DFT results

With r²SCAN+rVV10, we obtain for Na$_{6}$LiSe$_{3}$Cl (space group P6$_{3}$mc, hexagonal) a volume of 23.4 Å³/atom. When VIr (P4/mmm) is measured, the volume is 14.00 Å³/atom (diffraction). With PBE, we obtain for L10 VIr (space group P4/mmm) a volume of 13.9 Å³/atom.